Ti5CN4 (C2/m), +1.5% shear strain between [001] and [010] by GFN1-xTB (tight binding) → strain energy per atom 0.695 meV per atom, shear stress 1.592 GPa
Sr2SnTiO6 (Pmm2, orthorhombic) by DFT (PBEsol) → density 5.748 g/cm³, average nearest-neighbor distance 2.097 Å, a-axis lattice constant 3.983 Å, lattice parameter b 7.929 Å, unit-cell parameter c 4.005 Å
Al2SiO5 (C2/c) by PBE0@PBE → calculated VBM–CBM gap 8.66 eV [experimental value: Al2SiO5 (Pnma): band gap 9.1 eV (single crystal, XPS valence edge plus core-level electron energy loss onset)]
sodium tetrafluoroantimonate(III) (R-3m, rhombohedral) by DFT-LDA → stiffness matrix element C33 72.54 GPa, stiffness matrix element C44 26.75 GPa, Hill-averaged Poisson ratio 0.306, longitudinal sound velocity vl (polycrystalline) 4.692 km s⁻¹, isotropic aggregate VS 2.479 km s⁻¹, Debye temperature from elastic constants 347.6 K
SnO2 (P6222) by rigid-ion Morse (force field) → lowest ω_opt(Γ) (< 0 if imaginary) 22.03 cm⁻¹
InGaNAs (Pm, monoclinic) by DFT (PBE) → heat of formation 0.00 eV atom⁻¹
Ni2ReSn (Fm-3m) by DFT (PBEsol) → density of electronic states g(E) within roughly 0.2 eV on either side of the Fermi level 1.117 states/eV per atom, mean carrier speed at the Fermi energy 2.211 10⁵ m/s, electron spin polarization in an energy window around EF -12.90 %, maximum site-projected spin moment 0.691 μ_B
FeNiCdZn (Pmm2) by MACE-MPA-0 (machine-learned potential) → bulk elastic modulus 104 GPa
HfRuN2 (P4/mmm) by DFT (PBEsol) → density of electronic states g(E) within roughly 0.2 eV on either side of the Fermi level 0.718 states/eV per atom, mean carrier speed at the Fermi energy 3.208 10⁵ m/s, electron spin polarization in an energy window around EF -23.35 %, maximum site-projected spin moment 0.355 μ_B
rocksalt rubidium fluoride, biaxial ε∥ = -2%, (110) plane by RPBE+D3 → strain energy per atom 3.099 meV per atom, average of the two in-plane principal stresses (tension taken as positive) -0.823 GPa
hexagonal tantalum heminitride (P-31m, trigonal), uniaxial [0001] strain of +1.2% by DFT (PBE) → a-axis lattice constant 5.295 Å, unit-cell parameter c 5.021 Å, density 15.36 g/cm³, average nearest-neighbor distance 2.161 Å, shortest bond length from Ta to its first coordination sphere 2.157 Å, longest Ta bond length in the first coordination shell 2.175 Å [experimental value: unstrained Ta2N (P-31m): a = 5.285, c = 4.919 Å; unstrained Ta2N (hexagonal): density 15.8 g/cm³]
gamma-GeTe (Pnma) by rev-vdW-DF2 → density 6.151 g/cm³, average nearest-neighbor distance 2.907 Å, a-axis lattice constant 11.99 Å, lattice parameter b 4.227 Å, unit-cell parameter c 4.264 Å, min. NN distance for Ge 2.907 Å [experimental value: GeTe (rhombohedral, R3m): density 6.19 g/cm³]